DFT results

formula	space group	system	experiment	functional	remark	result
Ga2Al2GeO8	C2/m	(001) surface, 15.2 Å film	-	PBEsol	-	theoretical minimum direct energy gap 1.477 eV
monoclinic Al1 As1 Ga1 Sb1	Cm	-	-	PBE	-	a-axis length 15.66 Å; unit cell dimension b 4.215 Å; c 7.314 Å
Ga2 Se1 Te1	-	two-dimensional (2D) nanosheet	-	HSE06@PBE	-	theoretical energy gap 1.84 eV
monoclinic Hg1 P1 Se3	C2/c	two-dimensional (2D) nanosheet, 2 layers	-	HSE06@PBE	-	ionization potential (IP) 6.26 eV
cubic Mg3 Sc1	Pm-3m	Li_Mg defect, 1 in 24	-	PBE	doubtful: it includes the strain energy of another functional's geometry	energy of substitution 0.32 eV
tetragonal rutile tin dioxide(100) surface	-	9.7 Å film	SnO2 (rutile, P42/mnm): ionisation energy 8.5 eV	r2SCAN	-	ionization potential (IP) 8.43 eV
rhombohedral Lu1 O6 Y3	R3	-	-	PBEsol	-	enthalpy of formation -3.60 eV/atom
t-hafnia(100) surface	-	10.8 Å film	-	HSE06@PBE	-	ionization potential (IP) 7.06 eV
orthorhombic Al1 F7 Na2 Ni1	Imma	neutral V_Al defect, 44-atom cell	-	PBEsol	-	M_tot per cell 5 μB; max. atomic spin moment ms 1.000 μB
cubic Hf4 Ni4 Pb1 Si3	P-43m	neutral Pb_Ni defect, 24-atom cell, from the pure elements	-	SevenNet-0 (machine-learned potential)	-	E_f 4.03 eV
trigonal As1 Ga6 P2 Sb3(10-10) surface	P31m	6.2 Å film	-	PBE	-	E_vac − E_CBM 4.54 eV
phenacite-type germanium nitride	-	-	a = 8.038, c = 3.074 Å (β); Ge3N4 (phase not stated): density 5.2 g/cm³	PBE	-	a-axis length 8.122 Å; c 3.111 Å; ρ 5.118 g cm⁻³; ⟨dNN⟩ 1.852 Å; closest atom–atom distance 1.850 Å
monoclinic Al1 Ga2 Li3 S3 Se3	Cm	-	-	r2SCAN+rVV10	-	theoretical largest gap near EF 1.181 eV; theoretical highest occupied to lowest unoccupied eigenvalue gap 1.181 eV
TaWSe4	P-6m2	neutral Se vacancy (next to 3 W), 24-atom cell	-	rev-vdW-DF2	doubtful	electronic DOS in a window of about ±0.4 eV centered on the Fermi energy 0.444 states/eV per atom
rhombohedral Au2 Ba3	R-3	neutral C_i defect, 30-atom cell	-	PBE	-	electronic DOS in a window of about ±0.4 eV centered on the Fermi energy 0.738 states/eV per atom
cubic Ga2 Li1 Pd1	Fm-3m	Cu_Pd defect, 1 in 8	-	SevenNet-l3i5 (machine-learned potential)	-	energy of substitution 1.38 eV
monoclinic Ga3 In3 S2 Se4	Cm	two-dimensional (2D) nanosheet, 1 layer	-	SevenNet-l3i5+D3(BJ) (machine-learned potential)	-	enthalpy of formation -0.49 eV/atom
Na4MoWO8	F-43m	-	-	r2SCAN	-	ρ 4.437 g cm⁻³; ⟨dNN⟩ 1.950 Å; a-axis length 9.078 Å; average distance from W to its 4 nearest neighbors 1.784 Å; average distance from Mo to its 4 nearest neighbors 1.774 Å
LiC	Immm	Mg substituting for Li, under -1% of biaxial strain in the (001) plane, 1 in 32	-	PBEsol	doubtful: it includes the strain energy of another functional's geometry	energy of substitution 0.92 eV
WMoSSe3	P3m1	Te substituting for Se (site 1 of 3), 1 in 12	-	LDA	doubtful: it includes the strain energy of another functional's geometry	energy of substitution 0.82 eV
EuMnO2	R-3m	-	-	WC	not the ground state; doubtful	electronic DOS in a window of about ±0.2 eV centered on the Fermi energy 0.454 states/eV per atom; ⟨vF⟩ 1.105 10⁵ m/s; spin polarization ratio near the Fermi energy 99.78 %; max. atomic spin moment ms 6.549 μB
trigonal As2 Ga3 Sb1(11-20) surface	P3m1	4.1 Å film	-	HSE06	-	E_vac − E_CBM 3.50 eV
W2MoSi6	C222	(001) surface, 19.8 Å film	-	r2SCAN+rVV10	doubtful: it includes the strain energy of another functional's geometry	γ_surf 2.41 J/m^2
monoclinic Mo3 S1 Se3 Te2	Cm	two-dimensional (2D) nanosheet, 1 layer	-	HSE06@PBE	doubtful	E_vac − E_CBM 3.40 eV